With SevenNet-0 (machine-learned potential), we obtain for Zn3S2Se [No. 156] (at 3 GPa) (remark: without LO-TO splitting) a top zone-centre optical mode of 302 1/cm. Calculations on ordered Ge0.25Si0.75 [No. 156] (at 0.5 GPa) with GFN1-xTB (tight binding) (remark: without LO-TO splitting) yield a top zone-centre optical mode of 450 1/cm. Experimentally, Ge0.25Si0.75 (diamond-type random alloy, Fd-3m) has a highest zone-centre phonon of 502 cm⁻¹ (film, 300 K, Raman scattering). With PET-OMat-S (machine-learned potential), we obtain for CaTiCl5 [C2/c] (remark: without LO-TO splitting) a top zone-centre optical mode of 327 1/cm. Calculations on IrSi2 [No. 225] (uniaxial strain ∥ [001]: -1.2%) with optB88-vdW (remark: without LO-TO splitting) yield a top zone-centre optical mode of 307 1/cm. Calculations on VAgTe2 [No. 166] with PET-OMat-S (machine-learned potential) (remark: not the ground state; without LO-TO splitting) yield a top zone-centre optical mode of 196 1/cm. With PET-OMAD-S (machine-learned potential), we obtain for AlGaB2N4 [No. 160] (remark: without LO-TO splitting) a top zone-centre optical mode of 1151 1/cm. With r2SCAN meta-GGA, we obtain for ordered PbS0.25Se0.75 [No. 123] (uniaxial strain ∥ [001]: -3%) (remark: without LO-TO splitting) a top zone-centre optical mode of 204 1/cm. With Tersoff (force field), we obtain for ordered Si0.5Ge0.5 [No. 156] ((10-10) biaxial strain, ε = +2%) (remark: without LO-TO splitting) a top zone-centre optical mode of 491 1/cm. When Si0.5Ge0.5 (diamond-type random alloy, Fd-3m) is measured, the highest zone-centre phonon is 490 cm⁻¹ (film, 300 K, Raman scattering). Calculations on NbP [I41md] with optB86b-vdW (remark: without LO-TO splitting) yield a top zone-centre optical mode of 388 1/cm. In experiments on it, the highest zone-centre phonon is 391 cm⁻¹ (single crystal, Raman at room temperature). Calculations on CdCl2 [No. 166] (uniaxial strain ∥ [11-20]: +2%) with PBE+D3(BJ) (remark: without LO-TO splitting) yield a top zone-centre optical mode of 222 1/cm. Calculations on RbTi2CP [P4mm] with PET-MAD-S 1.6 (machine-learned potential) (remark: without LO-TO splitting) yield a top zone-centre optical mode of 531 1/cm. With SevenNet-0 (machine-learned potential), we obtain for ThSbTe [No. 129] (remark: without LO-TO splitting) a top zone-centre optical mode of 122 1/cm.